Cs₂PdI₄Br₂ [I4/mmm] was studied in HSE06 hybrid DFT, where its calculated minimum direct energy gap equals 0.46 eV.
Within DD-r2SCANH with spin-orbit coupling, Na₂ZnTiO₄ [P1] is found to have a calculated bandgap of 6.8 eV.
Within r2SCAN+U, K₂NiPdF₆ [C2/m] is found to have a heat of formation of -2.4 eV atom⁻¹.
Sr₂BeF₆ [P3̄m1] was studied in HSE06 hybrid DFT, where its calculated minimum direct energy gap equals 10.31 eV, its crystal density equals 4.80 g cm⁻³ and its formation energy ΔEcp relative to the most competing phases equals 195 meV atom⁻¹.
NaMoH₅ [P4/nmm] was studied in DFT (PBE), where its heat of formation equals 0.0 eV atom⁻¹.
Within DFT (PBE), KB₂F₇ [P2₁2₁2] is found to have a heat of formation of -2.9 eV atom⁻¹.
Within r2SCAN+rVV10, CsCoScSe₃ [Cmcm] is found to have a mean atomic volume of 27 Å3/atom.
Within HSE06+D3, SrI2 [Pnma] is found to have a net magnetic moment μ of 0.0 μB/atom.
Within r2SCAN meta-GGA, CrV₂O₇ [P1̄] (element: Li) is found to have an average Li binding energy at interstitial sites of 3.96 eV atom⁻¹, a V_avg for Li intercalation of 3.96 V, a volume expansion upon Li insertion of 0.1 %, an energy above competing phases after full Li insertion of 20 meV atom⁻¹ and an average Li intercalation voltage of 3.96 V.
KLiGeF6 [P312] was studied in r2SCAN meta-GGA, where its mean atomic volume equals 14 Å3/atom.
Mo₃CS₃ [P6₃/m] was studied in DFT (PBE), where its mean atomic volume equals 16 Å3/atom.
Within DFT (PBE), CrMnAs2 [P21/m] is found to have a net magnetic moment μ of 0.0 μB/atom.
Mn₅(NH₃)₂Se₅ [Imm2] was studied in r2SCAN+rVV10, where its crystal density equals 3.75 g cm⁻³ and its cohesive energy of the solid equals 3.68 eV atom⁻¹.
Within r2SCAN meta-GGA, AcAgO3 [Pm-3m] is found to have a heat of formation of -1.8 eV atom⁻¹.
LiHSe (lithium hydroselenide) [P6₃/m] was studied in DFT (PBE), where its heat of formation equals -0.6 eV atom⁻¹.
Within r2SCAN meta-GGA, Mn₂CoNi [Imm2] is found to have a net magnetic moment μ of 0.0 μB/atom.
Within r2SCAN meta-GGA, Sr2CaIrO6 [P21/c] is found to have a largest atomic magnetic moment of 1.17 μB, a magnetisation μ0M of 0.00 T and an energy of the lowest non-ferromagnetic order relative to the ferromagnetic state of -42 meV per magnetic atom. Experiment gives it an ordered moment of 1.33 μB (for Ir, by neutron diffraction).
Within r2SCAN meta-GGA, AgGaCl₄ (silver tetrachlorogallate) [P4̄2c] is found to have a net magnetic moment μ of 0.0 μB/atom.
BaAg₂SnSe₄ [I222] was studied in r2SCAN+rVV10, where its crystal density equals 5.89 g cm⁻³, its formation energy ΔEcp relative to the most competing phases equals -24 meV atom⁻¹ and its cohesive energy of the solid equals 3.72 eV atom⁻¹. In experiments on BaAg2SnSe4 (I222), the density is 5.88 g/cm³ (orthorhombic, calculated from X-ray cell).
Within r2SCAN meta-GGA, TiMoBe4C4 [P63/mmc] is found to have a crystal density of 4.68 g cm⁻³, a cohesive energy of the solid of 5.99 eV atom⁻¹ and an electronic density of states at the Fermi level N(EF) of 0.08 per eV per atom.
Within rev-vdW-DF2, 1T-platinum(IV) selenide is found to have a calculated bandgap of 0.0 eV. In the lab, PtSe2 (1T, P-3m1) shows a band gap of 0.62 eV (film, bilayer, scanning tunneling spectroscopy).
B₂AsP [Pna2₁] was studied in r2SCAN meta-GGA, where its crystal density equals 4.19 g cm⁻³, its formation energy ΔEcp relative to the most competing phases equals 28 meV atom⁻¹ and its cohesive energy of the solid equals 4.94 eV atom⁻¹.
Li₂Ni₃SnO₈ [C2/m] was studied in r2SCAN+U, where its crystal density equals 5.10 g cm⁻³ and its formation energy ΔEcp relative to the most competing phases equals 40 meV atom⁻¹.
Within DFT (PBE), Ag₂F₉ [P2/m] is found to have a net magnetic moment μ of 0.0 μB/atom.